| compound | space group | case | functional | remark | result | observed |
|---|---|---|---|---|---|---|
| ordered Cd0.8Hg0.2Te | Imm2 | ε_[100] = +0.5%, uniaxial | r2SCAN | - | mh* (harmonic average over directions) 0.158 m_0; E_strain 0.077 meV atom⁻¹; axial stress under uniaxial loading (tensile positive) 0.196 GPa | - |
| VCr3B3C | Amm2 | (001) plane strained biaxially by -1.6% | MACE-MPA-0 (machine-learned potential) | - | cell volume per atom 8.0 A^3/atom | - |
| Sn2HfRuO6 | P4/mmm | at 16 GPa | HSE06 | - | maximum site-projected spin moment 1.383 μB | - |
| Pb2ZrSnO6 | P4mm | at the lattice parameters of Pb2ZrTiO6 | HSE06 | - | computed direct gap Eg,dir 4.059 eV | - |
| antiperovskite Ni3ZnN | - | - | BLYP | - | lowest zone-centre optic mode frequency (negative when imaginary) 125.6 cm-1 | - |
| GaAl5Sb3As3 | P3m1 | - | r2SCAN | doubtful: the gap is so narrow that the bands may be inverted | CBM effective mass 0.09 m_0 | - |
| Pt2PdSi | P2_1/m | - | PET-OMat-S (machine-learned potential) | - | formation energy from the elements -0.42 eV per atom | - |
| LiLaW2O8 | I-4 | -3% biaxial strain in the (001) plane, other dimensions held | PBEsol | - | E_strain 16.42 meV atom⁻¹; ⟨σ∥⟩ (tension positive) -6.748 GPa | - |
| skippenite (Bi2Se2Te) | - | ε_[11-20] = +1.6%, uniaxial | GFN1-xTB (tight binding) | - | cell volume per atom 27.4 A^3/atom | unstrained Bi2Se2Te (R-3m): volume = 29.43 Å³/atom (diffraction) |
| cubic perovskite PbTiO3 | - | Pmmm initial structure | PBEsol | without LO-TO splitting | highest Γ-point phonon frequency 487 cm-1 | PbTiO3 (tetragonal, P4mm): highest zone-centre phonon = 794 cm⁻¹ (single crystal, A1(LO3) mode, Raman) |
| Ag2CuSn | P-6m2 | - | PBEsol | - | formation energy from the elements 0.15 eV per atom | - |
| ordered W0.5Mo0.5Se0.5Te1.5 | P3m1 | - | rev-vdW-DF2 | - | computed bandgap 0.62 eV | - |
| SnO2 | P3_221 | - | PBE | - | cell volume per atom 18.3 A^3/atom | SnO2 (P42/mnm): volume = 11.92 Å³/atom (diffraction) |
| ZnIn2Se4 | Fmm2 | - | PET-OMAD-S+D3(BJ) (machine-learned potential) | - | cell volume per atom 25.3 A^3/atom | ZnIn2Se4 (I-4): volume = 26.60 Å³/atom (diffraction) |
| PbGa | R-3m | - | SCAN | - | formation energy from the elements 0.18 eV per atom | - |
| ordered LuSc0.5In0.5N2 | I-4m2 | (110) plane strained biaxially by -0.75% | LDA | - | computed bandgap 0.45 eV | - |